Calculated properties

When SnTiO4 (#4) is calculated with DFT-PBE, the average nearest-neighbor distance at the 4-coordinate Ti site is 1.814 Å.
In experiments on WRb2Cl6 (Fm-3m), the volume is 27.42 Å³/atom (293 K, diffraction). When WRb2Cl6 (#225) is calculated with PET-OMat-S (machine-learned potential), the average volume per atom is 30 A^3/atom.
As measured, unstrained ZnK4P2 (R-3m) has a = 5.664, c = 26.101 Å (diffraction). We ran DFT-PBEsol on ZnK4P2 (#166) (-0.5% biaxial strain parallel to (0001)) and found that its lattice parameter a is 5.549 Å, its lattice parameter c is 25.96 Å, its mass density is 2.041 g cm⁻³, its average nearest-neighbor distance ⟨dNN⟩ is 2.806 Å, its shortest K nearest-neighbour distance is 3.212 Å and its longest K–neighbour distance in the first coordination sphere is 3.864 Å.
Measurements on unstrained HfO2 (phase not stated) find a band gap of 6.0 eV. We ran GW (G0W0@PBE) on anatase HfO2 (#141) (-3% biaxial strain parallel to (001)) and found that its calculated band gap is 6.5 eV.
When ordered Ge1.5Si1.5N4 (#44) (-1% biaxial strain parallel to (001)) is calculated with DFT-PBE, the lattice parameter a is 5.622 Å, the lattice parameter b is 5.646 Å, the lattice parameter c is 8.114 Å, the mass density is 5.340 g cm⁻³, the average nearest-neighbor distance ⟨dNN⟩ is 1.863 Å and the shortest Ge nearest-neighbour distance is 1.862 Å.
When VAlO2Se2 (#187) is calculated with DFT (LDA), the calculated band gap is 0.0 eV.
When a sheet of FeRhO4 (on the lattice of FeCoO4) is calculated with DFT-PBEsol, the N(E) within ~0.2 eV of EF is 0.652 states/eV per atom, the spin polarization near the Fermi level is -55.76 % and the highest spin moment of any atom is 1.941 μB.
When Ga3PAsSb (#156) is calculated with PET-OMat-S (machine-learned potential), the B0 is 57 GPa.
When MgCuP (Pnma) (+2% biaxial strain in the (100) plane, other dimensions held) is calculated with SevenNet-l3i5 (machine-learned potential), the E_strained − E_unstrained is 8.420 meV per atom and the average in-plane stress (tensile positive) is 4.279 GPa.
When GaBP2 (#160) is calculated with DFT (LDA), the calculated minimum vertical band gap is 1.189 eV.
We ran r²SCAN+rVV10 on AlB3N2P2 (#156) and found that its N(E) within ~0.2 eV of EF is 0.218 states/eV per atom.
When MgF2 (P42/mnm) is measured, the band gap is 12.4 eV (reflectance). When sellaite (MgF2) is calculated with DFT (r2SCAN), the calculated band gap is 7.9 eV.
When LuSi2NbO8 (I-4m2) (+3.6% biaxial strain in the (100) plane) is calculated with MACE-MPA-0 (machine-learned potential), the average volume per atom is 12 A^3/atom.
Measurements on SrB6 (Pm-3m) find a density of 3.39 g/cm³ and a = 4.198 Å. We ran DFT-PBEsol on SrB6 (#221) and found that its mass density is 3.477 g cm⁻³, its average nearest-neighbor distance ⟨dNN⟩ is 1.890 Å, its lattice parameter a is 4.176 Å and its average nearest-neighbor distance at the 24-coordinate Sr site is 3.072 Å.
When SnCs2I6 double perovskite (uniaxial [111] strain of +1%) is calculated with DFT-PBE, the E_strained − E_unstrained is 0.151 meV per atom and the σ (uniaxial, tension positive) is 0.106 GPa.
We ran DFT-PBEsol on NiPdSi2 (#26) and found that its N(E) within ~0.2 eV of EF is 0.277 states/eV per atom.
We ran RPBE on Nb4IrCu3 (P4/mmm) (remark: without LO-TO splitting) and found that its highest-frequency Γ mode without LO–TO splitting is 258 cm⁻¹.
We ran DFT (r2SCAN) on CoCa3Ge5O14 (#150) and found that its highest spin moment of any atom is 2.670 μB.
We ran GFN1-xTB (tight binding) on a sheet of MoSSe (+1% equibiaxial in-plane strain) and found that its CBM effective mass is 0.55 m₀.
We ran DFT-PBE on AlGaIn2Se6 (#146) (uniaxial strain ∥ [11-20]: -1.5%, transverse dimensions constant) (remark: doubtful: the k-mesh, or the interpolation on it, may be too coarse) and found that its N(E) within ~0.2 eV of EF is 0.015 states/eV per atom.
We ran WC on ordered In0.5Ga0.5N (#156) (remark: without LO-TO splitting) and found that its highest-frequency Γ mode without LO–TO splitting is 644 cm⁻¹.
We ran DFT-PBE on PbSnBa2O6 (#123) (P4/mmm site ordering, fraction of unlike pairs = 33%) and found that its energy relative to the ordered Fm-3m structure is 5.762 meV per atom.
Experimentally, KNi2Se2 (I4/mmm) has a = 3.904, c = 13.443 Å (diffraction). We ran DFT-PBEsol on KNi2Se2 (I4/mmm) and found that its lattice parameter a is 3.875 Å, its lattice parameter c is 12.81 Å, its mass density is 5.428 g cm⁻³, its average nearest-neighbor distance ⟨dNN⟩ is 2.542 Å, its shortest Se nearest-neighbour distance is 2.347 Å and its longest Se–neighbour distance in the first coordination sphere is 2.347 Å.
When Ga5P2As2Sb (#8) is calculated with DFT-PBEsol, the shortest P nearest-neighbour distance is 2.350 Å and the longest P–neighbour distance in the first coordination sphere is 2.396 Å.
We ran SCAN on Sn5SbAs6 (#8) (+1% biaxial strain parallel to (100)) and found that its N(E) within ~0.4 eV of EF is 0.369 states/eV per atom.
Experimentally, unstrained SrS (NaCl type, Fm-3m) has a zone-centre TO phonon of 194 cm⁻¹. We ran rSCAN on SrS (Fm-3m) (on the lattice of SrSe) (remark: without LO-TO splitting) and found that its highest-frequency Γ mode without LO–TO splitting is 141 cm⁻¹.
When Bi2Au4Ba (#166) (+1% biaxial strain parallel to (0001)) is calculated with DFT-PBE, the N(E) within ~0.2 eV of EF is 0.344 states/eV per atom, the E_strained − E_unstrained is 1.119 meV per atom and the average in-plane stress (tensile positive) is 0.651 GPa.
When CrSe2 (#164) (+3% biaxial strain parallel to (0001)) is calculated with rev-vdW-DF2, the magnetic moment is 0.7 μB per atom.
When Li2Ca2Mg2O5 (P-3m1) is calculated with DFT-PBE, the average volume per atom is 11 A^3/atom.
When ordered HfS1.2Se0.8 (#164) (P-3m1 site ordering, fraction of unlike pairs = 10%) is calculated with PBE+D3(BJ), the energy relative to the ordered P3m1 structure is 1.765 meV per atom.
Experiment gives unstrained AlScO3 (Pnma) a volume of 9.30 Å³/atom (293 K, diffraction). We ran PET-OMAD-S (machine-learned potential) on AlScO3 (#155) (uniaxial [0001] strain of +1%) and found that its average volume per atom is 10 A^3/atom.
When Bi2PbMg (#123) (+1.2% biaxial strain parallel to (001)) is calculated with PET-OMAD-S (machine-learned potential), the E_strained − E_unstrained is 1.024 meV per atom and the average in-plane stress (tensile positive) is 0.488 GPa.